First-principles data

Formula & Space group & Functional & Result & experimental value \\
\hline
sulvanite-type copper niobium selenide & - & r²SCAN-L & lattice parameter a 5.676 Å & a = 5.654 Å (powder) \\
L21 Ru$_{2}$VGe & - & HSE06+D3 & lattice parameter a 5.894 Å & - \\
V-Co compound VCo$_{3}$ & #194 & revPBE+D3 & lattice parameter a 4.903 Å; c-axis lattice parameter 11.955 Å & a = 5.032, c = 12.27 Å (diffraction) \\
KDP-type ADA & - & DFT-HSE06 & lattice parameter a 7.496 Å; c-axis lattice parameter 8.291 Å & a = 7.698, c = 7.719 Å \\
Ni2SiO4 & Fd-3m & DFT (LDA) & lattice parameter a 7.923 Å & a = 8.044 Å (spinel, single crystal, single-crystal X-ray diffraction) \\
Th3P4-type La$_{3}$Te$_{4}$ & - & DFT-PBE & lattice parameter a 9.691 Å & a = 9.621 Å (Th3P4 type) \\
rock-salt CrN & Fm-3m & SCAN & lattice parameter a 4.139 Å & a = 4.14 Å (cubic B1 rocksalt, paramagnetic, 300 K) \\
Sc5Si3 & P63/mcm & revPBE+D3 & lattice parameter a 7.769 Å; c-axis lattice parameter 5.677 Å & a = 7.861, c = 5.812 Å (cell quoted from ICSD entry 23932) \\
D022 tantalum trialuminide & #139 & r²SCAN+rVV10 & lattice parameter a 3.830 Å; c-axis lattice parameter 8.491 Å & a = 3.842, c = 8.553 Å (D022) \\
hexagonal niobium disilicide & - & DFT-PBE & lattice parameter a 4.812 Å; c-axis lattice parameter 6.615 Å & a = 4.8, c = 6.6 Å (hexagonal) \\
orthorhombic LaFeO3 & Pnma & DFT-r2SCAN & lattice parameter a 5.611 Å; b-axis length 7.881 Å; c-axis lattice parameter 5.561 Å & a = 5.565, b = 7.853, c = 5.555 Å (275 K, diffraction, on the paper's own axes) \\
Ba$_{4}$B$_{11}$O$_{20}$F & #36 & PBE0 & lattice parameter a 18.885 Å; b-axis length 10.767 Å; c-axis lattice parameter 8.668 Å & a = 18.811, b = 10.715, c = 8.603 Å (296 K, diffraction, on the paper's own axes) \\